D03 Fe3Ga (Fm-3m, No. 225), spins ferromagnetic by PBEsol → density of states N(E) averaged over approximately E_F ± 0.4 eV 0.913 states/eV per atom, spin polarization around the Fermi energy -33.54 %, highest spin moment of any atom 2.438 μB [lab value: Fe3Ga (Fm-3m): ordered moment = 2.5 μB (for Fe)]
orthorhombic NbO8RuW2 (Cmmm, No. 65), +1.5% uniaxial strain along [001] by PBEsol (remark: doubtful) → density of states N(E) averaged over approximately E_F ± 0.4 eV 0.325 states/eV per atom
trigonal Pt5S7Se3 (P3m1, No. 156), P3m1 order with 30% unlike pairs by r²SCAN+rVV10 → density of states N(E) averaged over approximately E_F ± 0.4 eV 0.130 states/eV per atom
cubic FeNi2O4 (Fd-3m, No. 227), +1% biaxial strain in the (001) plane by PBE (remark: doubtful) → density of states N(E) averaged over approximately E_F ± 0.4 eV 0.812 states/eV per atom, E_strained − E_unstrained 0.421 meV per atom, mean in-plane stress (negative in compression) 0.990 GPa
orthorhombic NbO4V (Cmmm, No. 65), spins alternating (001) planes by PBE+U (remark: doubtful) → density of states N(E) averaged over approximately E_F ± 0.4 eV 0.663 states/eV per atom
orthorhombic Ba2Pd5Pt5 (Cmmm, No. 65) by LDA → density of states N(E) averaged over approximately E_F ± 0.4 eV 0.740 states/eV per atom
PtNi6 (C2/m), spins alternating (010) planes by LDA (remark: doubtful) → density of states N(E) averaged over approximately E_F ± 0.4 eV 1.913 states/eV per atom
orthorhombic Cu3InO7Sr2 (Pmmm, No. 47), at 2 GPa by PBEsol → density of states N(E) averaged over approximately E_F ± 0.4 eV 0.279 states/eV per atom